Calculated properties

Task: estimate the DFT (PBE) result for Al₂Ga₄InSb₇ [P1, #1].
Answer: theoretical energy gap between occupied and unoccupied states 0.029 eV

Q: What does r2SCAN meta-GGA give for the (100) GaB₂N₃ surface [Imm2, #44] (4.1 Å film)?
A: The average nearest-neighbor distance is 1.554 angstrom, the film thickness measured between the outermost atomic centers is 2.895 angstrom and the separation of the closest pair of atoms is 1.445 angstrom.

Task: estimate the optB88-vdW result for Bi substituting for Te in MoSeTe [P-6m2] (1 in 8) (remark: doubtful: it includes the strain energy of another functional's geometry).
Answer: substitutional energy 1.3 eV

Task: estimate the PBE+D3(BJ) result for a sheet of InGaSeTe [P3m1] (3 layers).
Answer: average nearest-neighbor distance 2.641 angstrom, thickness between the outermost atoms 21.98 angstrom and average interlayer spacing 8.372 angstrom

Task: estimate the MACE-MPA-0 (machine-learned potential) result for an arsenic-for-selenium substitution in VTl₃Se₄ [I4̄3m, #217] (1 in 16).
Answer: substitutional energy 1.6 eV

Q: What does DFT (PBEsol) give for the (001) surface of rutile GeO2 [P42/mnm] (4.3 Å film)?
A: The average nearest-neighbor distance is 1.800 angstrom, the film thickness measured between the outermost atomic centers is 3.219 angstrom and the separation of the closest pair of atoms is 1.784 angstrom.

Q: What does DFT (PBEsol) give for GaSb [I-4m2]?
A: The E_form is 0.0 eV per atom.
Experimentally, GaSb (F-43m) has a formation enthalpy of -41.8 kJ/mol (298 K).

Q: What does DFT (PBEsol) give for W₃Ti [Cmmm, #65]?
A: The density of electronic states g(E) within roughly 0.2 eV on either side of the Fermi level is 0.763 states/eV per atom.

Task: estimate the rev-vdW-DF2 result for the (010) orthorhombic PdSi surface (5.2 Å film).
Answer: density of electronic states g(E) within roughly 0.2 eV on either side of the Fermi level 0.400 states/eV per atom

Task: estimate the DFT (PBE) result for NbMoN2 [P-6m2].
Answer: density of electronic states g(E) within roughly 0.2 eV on either side of the Fermi level 0.441 states/eV per atom and mean Fermi speed 3.995 10⁵ m/s

Q: What does DFT-LDA give for a neutral Al-on-P antisite (next to 2 Al, 1 Ga and 1 In) in InGaAlP3 [Cm] (36-atom cell) (remark: doubtful)?
A: The total magnetic moment per cell is 0.000 μ_B.

Task: estimate the DFT (PBE) result for the (112̄0) AgW₂ surface [P3̄m1, #164] (4.6 Å film).
Answer: density of electronic states g(E) within roughly 0.2 eV on either side of the Fermi level 0.965 states/eV per atom

Q: What does DFT (PBE) give for galaxite (Al₂MnO₄)?
A: The largest single-site spin moment (m_max) is 4.751 μ_B.
In the lab, it shows an ordered moment of 3.91 μB (cubic, for Mn, 4.2 K).

Q: What does DFT (PBE) give for a thin film exposing the (111) face of Al (about 12 Å thick)?
A: The density of electronic states g(E) within roughly 0.2 eV on either side of the Fermi level is 0.474 states/eV per atom.

Q: What does rSCAN give for the (100) ordered MgSe₀.₄Te₀.₆ surface [C2/m, #12] (13.7 Å film) (remark: doubtful: it includes the strain energy of another functional's geometry)?
A: The γ_surf is 0.4 J m-2.

Task: estimate the DFT (PBEsol) result for the (110) surface of zinc-blende GaP [F-43m] (13.5 Å film).
Answer: CBM depth below vacuum 4.5 eV
Experimentally, it has an electron affinity of 3.74 eV ((110) face, photoemission ionisation energy less the band gap).

Task: estimate the AM05 result for the (112̄0) NiCoSi₄ surface [R3̄m, #166] (7.5 Å film).
Answer: theoretical electronic band gap 0.0 eV

Q: What does r2SCAN meta-GGA give for SnSSe [C2, #5]?
A: The unit cell dimension a is 12.97 angstrom, the b is 7.554 angstrom and the lattice parameter c is 7.555 angstrom.

Q: What does PBEsol+D3(BJ) give for the (11-20) surface of In3AsSb2 [P-3m1] (8.2 Å film) (remark: doubtful: it includes the strain energy of another functional's geometry)?
A: The γ_surf is 0.9 J m-2.

Q: What does DFT (PBE) give for a thin film exposing the (110) face of BP (about 10 Å thick, with N for the outermost P)?
A: The CBM depth below vacuum is 4.1 eV.

Task: estimate the MACE-MPA-0 (machine-learned potential) result for the (001) ullmannite-type NiSbSe surface (9.0 Å film).
Answer: γ_surf 0.5 J m-2

Q: What does vdW-DF-C09 give for a sheet of ZrNCl [R-3m] (1 layer)?
A: The theoretical smallest direct gap is 2.093 eV.
When bulk ZrNCl (R-3m) is measured, the smallest direct gap is 3.4 eV (at an unstated temperature, by optical absorption).

Q: What does DFT (PBE) give for 6H-ZnS [P6₃mc, #186]?
A: The cell volume per atom is 20 Å³ per atom.
Experiment gives ZnS (4-layer polytype, P63mc) a volume of 19.81 Å³/atom (diffraction).

Task: estimate the WC result for the (110) NbP surface [I4₁md, #109] (3.5 Å film) (remark: doubtful: it includes the strain energy of another functional's geometry).
Answer: γ_surf 2.4 J m-2